[vdW-DF-C09] ordered Si0.5Sn0.5 in Pmma, #51, -2.4% biaxial strain in the (100) plane: average volume per atom = 26.4 Å3/atom
[CHGNet 0.3.0+D3(BJ) (machine-learned potential)] CdI2-type HfSe2 (remark: without LO-TO splitting): top zone-centre optical mode = 213 cm^-1
[DFT (LDA)] TiSiO4 in Cmmm, #65: theoretical minimum vertical band gap = 0.961 eV
[LDA (VWN)] BP in P-6m2, +2% biaxial strain in the (0001) plane (remark: doubtful): hole effective mass mh* harmonically averaged over directions = 0.329 m₀
[DFT-PBE] Lu3Co2Si3 in Cmcm: ΔEf = -0.78 eV atom⁻¹
[DFT (r2SCAN)] FeGeSi in Cmmm, #65: N(E) within ~0.4 eV of EF = 0.335 states/eV per atom, DOS spin polarization near EF = -13.86 %, largest atomic spin magnetic moment = 1.484 μB
[GFN1-xTB (tight binding)] Mo4S5Se3 in P3m1 (remark: doubtful: it relaxed to a cell whose proportions differ from the given one's by over 8%): hole effective mass mh* harmonically averaged over directions = 1.598 m₀
[DFT-PBE] HfTaC in P3m1, #156 (remark: doubtful: the cell is unstable against strain in DFT): C11 = 393.8 GPa, C12 = 95.86 GPa, C13 = 93.90 GPa, C33 = 388.8 GPa, C44 = -0.92 GPa
[EAM (force field)] TaMo7 in P2/m: minimum optical phonon frequency ω_min at the Γ point (imaginary modes negative) = 94.70 cm^-1
[DFT-PBE] Zn3InGaO6 in R3m, #160, +2% uniaxial strain along [0001]: average volume per atom = 12.4 Å3/atom
[DFT-PBEsol] ordered Zr0.5Ti0.5N in R-3m, #166: N(E) within ~0.2 eV of EF = 0.386 states/eV per atom, average electron speed at the Fermi level = 6.961 10⁵ m/s
[MACE-MPA-0 (machine-learned potential)] TaMoN in P4/nmm, #129, -2.25% biaxial strain in the (110) plane: average volume per atom = 11.9 Å3/atom [experimental value: unstrained TaMoN (P4/nmm): volume = 12.34 Å³/atom (diffraction)]
[DFT (LDA)] half-Heusler ScPdSb: ρ = 7.451 g cm⁻³, mean nearest-neighbour distance = 2.704 Å, a = 6.244 Å, mean distance between the palladium site and the 8 closest atoms = 2.704 Å
[SevenNet-0 (machine-learned potential)] FeZrO3 in R-3 (remark: not the ground state): minimum optical phonon frequency ω_min at the Γ point (imaginary modes negative) = 120.2 cm^-1
[PET-OMat-S (machine-learned potential)] ZnSnO3 in C2/m, #12: average volume per atom = 12.8 Å3/atom
[DFT-PBE] MnRu11C4 in Amm2: net spin moment = 0.15 μB/atom